[LDA] NiSb2F12 (P-1) (remark: doubtful): electron effective mass = 3.68 electron masses
[rSCAN] CuAlSiO4 (I212121), at 3 GPa: calculated band gap = 1.41 eV
[r2SCAN] SrCaHfZrO6 (F-43m), at 6 GPa: calculated band gap = 4.13 eV
[PET-MAD-S 1.6 (machine-learned potential)] ordered Ga0.5Al0.5N (P3m1), -1.5% uniaxial deformation along [11-20]: volume = 10.8 Å³ per atom
[PBE] Pb4CdSe3Te2 (Cm): formation energy = -0.47 eV per atom
[LDA] ordered CGe0.5Si2.5 (Cm): density of states within about 0.2 eV of the Fermi level = 0.251 states/eV per atom
[PET-OMat-S (machine-learned potential)] Cd3PSb (Pmm2), biaxially strained by +1% in the (001) plane, cell otherwise fixed: energy relative to the unstrained cell = 1.555 meV/atom, mean in-plane stress, positive in tension = 0.868 GPa
[GFN1-xTB (tight binding)] SnSi3CGe3 (Cm), +3% biaxial strain in the (001) plane: volume = 21.1 Å³ per atom
[LDA] In2SbBi (P4mm): volume = 28.3 Å³ per atom
[PBEsol] half-Heusler ScNiSb (F-43m): shear modulus (Hill average) = 72.42 GPa, Young's modulus (Hill average) = 179.4 GPa, elastic constant C11 = 216.7 GPa, elastic constant C12 = 63.56 GPa, elastic constant C44 = 69.79 GPa
[SevenNet-l3i5 (machine-learned potential)] Na2KTe3 (P-62m): formation energy = -0.77 eV per atom
[PBE+D3(BJ)] InGa7Se7S (P3m1), +0.75% shear strain between [1-100] and [0001]: hole mass (harmonic mean over directions) = 0.236 m_e, energy relative to the unstrained cell = 0.037 meV/atom, shear stress = 0.073 GPa
[PBE+D3(BJ)] CdIn4As4O (R3m): calculated band gap = 0.00 eV
[PET-MAD-S 1.6 (machine-learned potential)] CuAu-ordered In0.5Ga0.5Sb: bulk modulus = 44 GPa
[PBEsol] ordered Hf0.25Ti0.75O2 (C222): longest distance from Ti to its first shell of neighbours = 2.049 Å
[PBE] TaCo4Al (P-3m1), ↑↓↑↓ spin stacking of (11-20) planes: energy relative to the ferromagnetic start = 15.32 meV per Co atom
[PBE] LiCuHgI4 (P222): bulk modulus = 13 GPa
[LDA] Y3Sc2InN6 (Cm), ε_biax = -2.25% in the (010) plane: hole mass (harmonic mean over directions) = 0.549 m_e
[PBEsol] chalcopyrite AgGaS2 (I-42d): volume = 21.0 Å³ per atom; vs experiment: volume = 21.30 Å³/atom (diffraction)
[LDA] HfZrSnTe6 (P3m1): density of states within about 0.2 eV of the Fermi level = 0.371 states/eV per atom
[HSE06@PBE] ordered Sn0.125Si0.375Ge0.5 (P-43m), ε_biax = -1% in the (001) plane: calculated band gap = 0.68 eV
[PBE] LaYSc2O6 (R32): lattice constant a = 5.733 Å, lattice constant c = 13.88 Å, density = 5.218 g/cm³, mean distance to the nearest neighbour = 2.136 Å
[PBEsol] LiLaCdP2 (Pmmm), at 5 GPa (remark: doubtful): density of states within about 0.2 eV of the Fermi level = 0.208 states/eV per atom
[PBEsol] Sb2STe2, sheet: lattice constant a = 4.114 Å, mean distance to the nearest neighbour = 2.885 Å, height between the outermost atoms = 7.097 Å
[PBEsol] ordered HfSe1.5Te0.5, sheet, +1.6% in-plane biaxial strain (remark: doubtful): work function = 4.99 eV
[PBE+D3(BJ)] MoSSe (P-6m2): hole mass (harmonic mean over directions) = 0.778 m_e
[PBEsol] B1 PbSe: bulk modulus = 54 GPa; vs experiment: bulk modulus = 47.7 GPa (cubic, from elastic constants)
[HSE06@PBE] t-HfO2, ε_biax = +0.5% in the (001) plane: calculated smallest direct gap = 6.557 eV; vs experiment: unstrained HfO2 (monoclinic, P21/c): smallest direct gap = 5.61 eV (powder, 300 K, diffuse reflectance)
[PBEsol] ordered BaSi1.5Ge0.5 (Imm2), -1.5% uniaxial deformation along [010]: longest distance from Si to its first shell of neighbours = 2.568 Å, mean transverse strain = 0.458 %
[vdW-DF-cx] Sc2AlN3 (I-4m2): electron effective mass = 0.64 electron masses
[MACE-MPA-0 (machine-learned potential)] CoPt2Fe (Pmmm): bulk modulus = 214 GPa
[PBE] ordered Sr0.5Ca0.5RuO3 (I-42m): density of states within about 0.2 eV of the Fermi level = 0.461 states/eV per atom, spin polarisation near the Fermi level = -45.58 %, largest spin moment on one atom = 1.333 μB